DFT results

Na4AlInI6 (C2/m) by r²SCAN+SOC => mean atomic volume 36.1 Å3/atom
Hf2GeN (P63/mmc) by rev-vdW-DF2 => enthalpy of formation -1.24 eV per atom
Li7O2I3 (I4/mmm) by WC => average electron effective mass 0.79 mₑ
AgPF6 (silver hexafluorophosphate) (Fm-3m) by vdW-DF3-opt1 => calculated direct gap Eg,dir 2.992 eV
beta-cristobalite silica (I-42d), +4.5% biaxial strain in the (110) plane, other dimensions held by r²SCAN+D3(BJ) => E_strain 16.68 meV atom⁻¹, mean in-plane normal stress in the tension-positive convention 3.879 GPa
TiRu2Pt2Al3 (P4mm) by MACE-MPA-0 (machine-learned potential) => bulk modulus B 202 GPa
InGaAsP (P-4m2), -1.5% uniaxial strain along [001] by GGA-PBEsol => calculated direct gap Eg,dir 0.413 eV
Ba3Ti2O7 (Fmm2), -0.75% uniaxial strain along [010] by PBEsol+U => calculated energy gap 2.83 eV
fergusonite lanthanum niobate (C2/c) by GGA-PBEsol => static relative permittivity 23.9 [experimental value: static permittivity 19.3 (ceramic, microwave frequency)]
NiAu (P4/nmm) by r²SCAN => total magnetic moment per atom 0.36 Bohr magnetons per atom
GaAl4As2N3 (C2), on the lattice of GaAl4P2N3 by LDA => calculated energy gap 0.89 eV
MgPtIn (F-43m) by GGA-PBEsol => lowest optical-branch frequency at the BZ center (negative for an imaginary mode) 141.7 cm-1, λ 0.306, conduction-electron mean free path at room temperature 17.24 nm
LaLiZn2Al (Imm2), on the lattice of LaPdZn2Al by AM05 => calculated energy gap 0.00 eV
Mn3Si (P63/mmc) by vdW-DF2 (remark: not the ground state) => mean atomic volume 12.0 Å3/atom [experimental value: Mn3Si (Fm-3m): volume 11.71 Å³/atom (diffraction)]
tetragonal strontium carbide (I4/mmm) by PET-OMat-S (machine-learned potential) => mean atomic volume 19.2 Å3/atom [experimental value: volume 19.09 Å³/atom (diffraction)]
Zr3Ti3Ge2Si (P-62m) by HSE => mean atomic volume 17.8 Å3/atom
TbTlSe2 (R-3m) by GGA-PBEsol => N(E) within ~0.4 eV of EF 1.398 states/eV per atom, spin polarisation near the Fermi level -98.27 %, largest local magnetic moment (spin contribution) 5.848 μ_B
Li2MnSnSe4 (I-4), +3% biaxial strain in the (001) plane by HSE => a 6.149 Å, c 11.11 Å, ρ 3.981 g/cm3, average nearest-neighbor distance 2.561 Å, shortest Mn nearest-neighbour distance 2.564 Å, largest Mn–ligand distance in the first coordination shell 2.564 Å [experimental value: unstrained Li2MnSnSe4 (orthorhombic): density 4.126 g/cm³ (X-ray density)]
InGa3NP2As (Pmm2), +3% biaxial strain in the (001) plane by LDA => E_strain 13.54 meV atom⁻¹, mean in-plane normal stress in the tension-positive convention 3.654 GPa
MgCd2Zn5Se8 (P3m1) by mBJ => harmonic average of the effective mass of holes over crystal directions 0.687 mₑ
La2IrGaSb (P4/mmm) by optB86b-vdW => calculated energy gap 0.00 eV
Ti3Pt (Pm-3n) by EAM (force field) => lowest optical-branch frequency at the BZ center (negative for an imaginary mode) 70.00 cm-1
LiBaGaBi2 (I-4m2) by LDA => mean atomic volume 28.4 Å3/atom
CaWO4 (calcium tungstate) (P2/c) by DD-PBE0+SOC => calculated direct gap Eg,dir 5.953 eV
AgCuAl2S4 (I-4) by GGA-PBEsol => harmonic average of the effective mass of holes over crystal directions 0.746 mₑ, arithmetic mean of the Voigt and Reuss shear moduli 28.01 GPa, Young's modulus (Voigt–Reuss–Hill average) 75.51 GPa, stiffness matrix element C11 106.3 GPa, stiffness matrix element C12 69.90 GPa
Cd2YSbO6 (R3) by GGA-PBEsol => lowest optical-branch frequency at the BZ center (negative for an imaginary mode) 86.57 cm-1, mean high-frequency relative permittivity 4.667, directionally averaged long-wavelength refractive index 2.160, refractive index difference ne − no -0.057
Sc3Te2Se (P-3m1) by SCAN => calculated energy gap 0.00 eV
KRb3Sr4Bi2As2 (Imm2) by optPBE-vdW => mean atomic volume 43.7 Å3/atom
Si3Ge (Fm-3m) by vdW-DF-cx => mean atomic volume 16.2 Å3/atom
ZrHfAg (P4/nmm) by r²SCAN => ρλ along the c-axis 18.19 10⁻¹⁶ Ω m²
Ca2InSbO6 (C2/m), -0.8% biaxial strain in the (100) plane by GGA-PBEsol (remark: without LO-TO splitting) => maximum zone-center phonon frequency (no LO-TO splitting) 729 cm-1
YW5 (P2/m) by GAM => N(E) within ~0.4 eV of EF 0.733 states/eV per atom